First-principles data

HSE12 gives a (101̄0) slab of CsVI₃ (cesium vanadium iodide) (space group P6₃/mmc, #194) (20.7 Å film) (remark: not the ground state) a theoretical band gap of 4.21 eV.
r2SCAN meta-GGA predicts that a (101̄0) slab of La₃BiSe₂ (lanthanum bismuth selenide) (space group P3̄m1, #164) (15.2 Å film) has a theoretical band gap of 0.00 eV.
HSE06 hybrid DFT predicts that the (112̄0) Sn₂Ge₃C surface (space group P3m1, #156) (7.9 Å film) has a theoretical band gap of 0.38 eV.
r2SCAN meta-GGA gives the (100) intermetallic Sc₆RuCo surface (space group I4/mmm, #139) (8.9 Å film) a theoretical band gap of 0.00 eV.
HISS predicts that the (010) surface of BaCF (space group C2/m) (4.3 Å film) has a theoretical band gap of 4.78 eV.
HSE06 hybrid DFT predicts that the (101̄0) Hf₆Sb₂As surface (space group P6̄2m, #189) (12.9 Å film) has a theoretical band gap of 0.00 eV.
N12-SX gives Cs₂CdAsH (space group P2₁/m, #11) a theoretical band gap of 2.07 eV.
HSE06 hybrid DFT gives a (100) slab of Fe₃N₂ (iron nitride) (space group Pnma, #62) (8.5 Å film) a theoretical band gap of 0.00 eV.
GW (G0W0@PBEsol) gives the (010) Sr₆SeTe₅ surface (space group C2/m, #12) (13.9 Å film) a theoretical band gap of 2.98 eV.
HSE06 hybrid DFT gives the (100) intermetallic TaIrZn₂ surface (space group I4̄m2, #119) (6.3 Å film) a theoretical band gap of 0.00 eV.
HSEsol predicts that ordered Si₀.₅Ge₀.₅C (space group Cm, #8) has a theoretical band gap of 2.98 eV.
PBEsol+DMFT gives the (110) intermetallic Sc₂TiZn₃ surface (space group P4/mmm, #123) (4.6 Å film) a theoretical band gap of 0.00 eV.
HSE06 hybrid DFT gives the (010) intermetallic Ni₃Cu surface (space group C2/m, #12) (7.4 Å film) a theoretical band gap of 0.00 eV.
HSE06 hybrid DFT gives the (110) surface of La4SbSe2S (space group Imma) (9.1 Å film) a theoretical band gap of 0.00 eV.
GGA-PBEsol gives the (010) Ge₃Se₄ surface (space group C2/m, #12) (9.3 Å film) a theoretical band gap of 0.00 eV.
r2SCAN meta-GGA predicts that intermetallic Ta₅Ru₆Pt (space group Immm, #71) has a theoretical band gap of 0.00 eV.
r2SCAN meta-GGA predicts that ordered Sn₀.₅Ge₀.₅C (space group Amm2, #38) (remark: doubtful: the gap is so narrow that the bands may be crossed or inverted) has a theoretical band gap of 0.13 eV.
optPBE-vdW gives Ba₂Pd₆GeAs (space group R3̄m, #166) a theoretical band gap of 0.00 eV.
optB88-vdW predicts that the (110) ordered Hf₀.₅Ti₀.₅Ge₂ surface (space group C2/m, #12) (11.8 Å film) has a theoretical band gap of 0.00 eV.
HISS gives intermetallic HfZr₂Co₃ (space group P3̄m1, #164) a theoretical band gap of 0.00 eV.
GGA-PBEsol gives intermetallic Zr₂TiFe₂Cu (space group I4/mmm, #139) a theoretical band gap of 0.00 eV.
HSE12 predicts that the (10-10) surface of Nb5Mo4 (space group P-3m1) (7.8 Å film) has a theoretical band gap of 0.00 eV.
r2SCAN+SOC predicts that a (100) slab of BaNbRhAs₂ (barium niobium rhodium arsenide) (space group I4̄m2, #119) (6.1 Å film) has a theoretical band gap of 0.00 eV.
HSE06 hybrid DFT gives LaY5Al4 (space group P4/mmm) a theoretical band gap of 0.00 eV.
r2SCAN0 gives Sb₂Se₂Te (space group C2/m, #12) a theoretical band gap of 1.33 eV.
GGA-PBEsol gives the (010) Ca₆O₅F surface (space group C2/m, #12) (10.1 Å film) a theoretical band gap of 0.00 eV.
HSE06 hybrid DFT predicts that a (101̄0) slab of BaPdO₃ (barium palladium oxide) (space group P6₃mc, #186) (9.8 Å film) has a theoretical band gap of 3.30 eV.
r2SCAN meta-GGA predicts that the (110) intermetallic TiVMoCo surface (space group F4̄3m, #216) (8.4 Å film) has a theoretical band gap of 0.00 eV.
r2SCAN meta-GGA predicts that a (100) slab of LaCu₂InGe (lanthanum copper indium germanide) (space group P4/nmm, #129) (4.3 Å film) has a theoretical band gap of 0.00 eV.
rev-vdW-DF2 gives a 2D slab of CdCl2-type CdBr₂ (1 layer) a theoretical band gap of 3.15 eV. In the lab, bulk CdBr2 (R-3m) shows an optical gap of 4.96 eV (lowest exciton absorption band).
DFT-LDA predicts that a (112̄0) slab of InScO₃ (indium scandium oxide) (space group R3m, #160) (3.4 Å film) has a theoretical band gap of 2.09 eV.
HISS+SOC predicts that TlCO2H (space group Pnna) has a theoretical band gap of 4.88 eV.